We ran PBE on trigonal CoRh in P-3m1 (-0.5% uniaxial deformation along [11-20]) and found that its lattice constant a is 2.653 Å, its lattice constant c is 8.398 Å, its density is 10.53 g/cm³, its mean distance to the nearest neighbour is 2.522 Å, its shortest distance from Rh to its first shell of neighbours is 2.587 Å and its longest distance from Rh to its first shell of neighbours is 2.763 Å.

We ran r2SCAN on VMoGeSi3 in Amm2 (at 4.5 GPa) and found that its lattice constant a is 4.487 Å, its lattice constant b is 4.493 Å, its lattice constant c is 7.826 Å, its density is 6.394 g/cm³, its mean distance to the nearest neighbour is 2.559 Å and its shortest distance from Mo to its first shell of neighbours is 2.561 Å.

When rhombohedral MnKSbO4 in R-3 is calculated with PBE+U, the lattice constant a is 5.446 Å and the lattice constant c is 30.14 Å.

Experiment gives unstrained PtSe2 (P-3m1) a density of 9.53 g/cm³. Experiment gives unstrained PtSe2 (trigonal, C6, P-3m1) a = 3.724, c = 5.062 Å. When CdI2-type PtSe2 (-3% biaxial strain parallel to (0001)) is calculated with PBE+D3(BJ), the lattice constant a is 3.659 Å, the lattice constant c is 5.029 Å, the density is 10.06 g/cm³, the mean distance to the nearest neighbour is 2.505 Å, the shortest distance from Pt to its first shell of neighbours is 2.505 Å and the longest distance from Pt to its first shell of neighbours is 2.505 Å.

When monoclinic V2NiRbO7 in P2/c is calculated with PBE+U, the lattice constant a is 8.512 Å, the lattice constant b is 4.960 Å, the lattice constant c is 6.939 Å and the β of the conventional cell is 100.7 °.

We ran PBEsol on rhombohedral AlBiS3 in R3c (at 1.5 GPa) and found that its lattice constant a is 6.586 Å, its lattice constant c is 16.34 Å, its density is 5.392 g/cm³, its mean distance to the nearest neighbour is 2.447 Å, its shortest distance from Al to its first shell of neighbours is 2.371 Å and its longest distance from Al to its first shell of neighbours is 2.463 Å.

We ran PBEsol on tetragonal ordered Hf0.5Zr0.5O2 in P-4m2 (+1.6% uniaxial deformation along [110]) and found that its lattice constant a is 3.591 Å, its lattice constant c is 5.143 Å, its density is 8.357 g/cm³, its mean distance to the nearest neighbour is 2.072 Å, its shortest distance from Zr to its first shell of neighbours is 2.078 Å and its longest distance from Zr to its first shell of neighbours is 2.078 Å.

We ran r2SCAN on K2SnGeCl6 in Pm and found that its lattice constant a is 5.713 Å, its lattice constant b is 6.978 Å, its lattice constant c is 7.844 Å, its density is 2.664 g/cm³, its mean distance to the nearest neighbour is 2.583 Å and its β of the conventional cell is 106.0 °.

When Ca4ZnO5 in I4/mmm (-1.5% uniaxial strain along [001]) is calculated with PBE, the lattice constant a is 3.398 Å, the lattice constant c is 23.14 Å, the density is 3.801 g/cm³, the mean distance to the nearest neighbour is 2.252 Å, the shortest distance from O to its first shell of neighbours is 2.151 Å and the longest distance from O to its first shell of neighbours is 2.433 Å.

We ran PBEsol on CoPt3Ni2 in C2/m (+0.75% biaxial strain in the (001) plane) and found that its lattice constant a is 8.615 Å, its lattice constant b is 2.694 Å, its lattice constant c is 7.430 Å, its density is 16.06 g/cm³, its mean distance to the nearest neighbour is 2.611 Å and its shortest distance from Pt to its first shell of neighbours is 2.607 Å.

We ran r2SCAN on monoclinic ordered Ge0.75Si1.25C in Pm (-1.2% biaxial strain parallel to (100)) and found that its lattice constant a is 4.920 Å, its lattice constant b is 2.964 Å, its lattice constant c is 11.05 Å, its density is 4.192 g/cm³, its mean distance to the nearest neighbour is 1.923 Å and its shortest distance from Si to its first shell of neighbours is 1.831 Å.

We ran PBE+U on monoclinic CrCuBaF7 in C2 and found that its lattice constant a is 10.77 Å, its lattice constant b is 9.987 Å, its lattice constant c is 5.817 Å and its β of the conventional cell is 118.2 °.

We ran PBE on TaNb3C4 in P-6m2 and found that its lattice constant a is 3.706 Å, its lattice constant c is 8.873 Å, its density is 7.987 g/cm³, its mean distance to the nearest neighbour is 2.140 Å, its shortest distance from Ta to its first shell of neighbours is 2.140 Å and its longest distance from Ta to its first shell of neighbours is 2.210 Å.

We ran PBEsol on YScInN3 in Imm2 (-1.6% biaxial strain in the (001) plane) and found that its lattice constant a is 3.252 Å, its lattice constant b is 4.611 Å, its lattice constant c is 9.908 Å, its density is 6.500 g/cm³, its mean distance to the nearest neighbour is 2.267 Å and its shortest distance from Y to its first shell of neighbours is 2.310 Å.

When monoclinic WHfO5 in Pm (+2% biaxial strain parallel to (100)) is calculated with PBE, the lattice constant a is 3.890 Å, the lattice constant b is 3.902 Å, the lattice constant c is 6.793 Å, the density is 7.272 g/cm³, the mean distance to the nearest neighbour is 1.917 Å and the shortest distance from W to its first shell of neighbours is 1.801 Å.

In the lab, SbO2 (C2/c) shows a = 12.057, b = 4.835, c = 5.384 Å (single crystal, single-crystal X-ray diffraction, on the paper's own axes). In the lab, SbO2 (cervantite, Pna21) shows a density of 6.64 g/cm³ (synthetic). When clinocervantite (SbO2) is calculated with r2SCAN, the lattice constant a is 12.10 Å, the lattice constant b is 4.865 Å, the lattice constant c is 5.397 Å, the density is 6.636 g/cm³, the mean distance to the nearest neighbour is 1.997 Å and the β of the conventional cell is 104.3 °.

We ran PBE on a 2D form of ZrTiPTe2 and found that its lattice constant a is 3.740 Å, its lattice constant b is 6.498 Å, its mean distance to the nearest neighbour is 2.669 Å and its height between the outermost atoms is 6.602 Å.

When K2ReBr6 (Fm-3m) is measured, a = 10.385 Å (K2PtCl6 type) and the density is 4.4 g/cm³ (J1_1 type, X-ray density). When antifluorite K2ReBr6 in Fm-3m is calculated with r2SCAN (remark: not the ground state), the lattice constant a is 10.45 Å, the density is 4.327 g/cm³, the mean distance to the nearest neighbour is 2.781 Å, the shortest distance from Br to its first shell of neighbours is 2.520 Å and the longest distance from Br to its first shell of neighbours is 2.520 Å.

When CuAgCl2 in P-4m2 (at 2 GPa) is calculated with PBEsol, the lattice constant a is 3.668 Å, the density is 4.874 g/cm³, the mean distance to the nearest neighbour is 2.330 Å, the shortest distance from Cl to its first shell of neighbours is 2.264 Å, the longest distance from Cl to its first shell of neighbours is 2.528 Å and the change in volume is -4.386 %.

We ran PBE on hexagonal CdAu2Pt2Ge in P-6m2 (at 4.5 GPa) and found that its lattice constant a is 4.581 Å, its lattice constant c is 5.571 Å, its density is 15.90 g/cm³, its mean distance to the nearest neighbour is 2.691 Å, its shortest distance from Cd to its first shell of neighbours is 2.645 Å and its longest distance from Cd to its first shell of neighbours is 2.989 Å.

Measurements on unstrained Ni3Mn (cP4, Pm-3m) find a = 3.58 Å. When L12 Ni3Mn in Pm-3m (+0.5% biaxial strain parallel to (111)) is calculated with PBEsol, the lattice constant a is 3.513 Å, the density is 8.848 g/cm³, the mean distance to the nearest neighbour is 2.478 Å, the shortest distance from Ni to its first shell of neighbours is 2.478 Å, the longest distance from Ni to its first shell of neighbours is 2.490 Å and the strain normal to the (111) plane is -0.264 %.

We ran PBEsol on orthorhombic Cd3PSb in Pmm2 (+1% biaxial strain parallel to (001)) and found that its lattice constant a is 4.336 Å, its lattice constant b is 4.593 Å, its lattice constant c is 6.637 Å, its density is 6.156 g/cm³, its mean distance to the nearest neighbour is 2.718 Å and its shortest distance from Cd to its first shell of neighbours is 2.655 Å.

We ran r2SCAN on monoclinic Y3Na3Se5S in Cm (at 1 GPa) and found that its lattice constant a is 7.069 Å, its lattice constant b is 12.24 Å, its lattice constant c is 7.202 Å, its density is 4.300 g/cm³, its mean distance to the nearest neighbour is 2.846 Å and its shortest distance from Na to its first shell of neighbours is 2.956 Å.

As measured, Al2Ba3Si2 (Immm) has a = 4.204, b = 5.081, c = 19.57 Å (diffraction, on the paper's own axes). When orthorhombic Al2Ba3Si2 in Immm is calculated with r2SCAN, the lattice constant a is 4.306 Å, the lattice constant b is 5.141 Å, the lattice constant c is 19.95 Å, the density is 3.925 g/cm³, the mean distance to the nearest neighbour is 2.970 Å and the shortest distance from Al to its first shell of neighbours is 2.545 Å.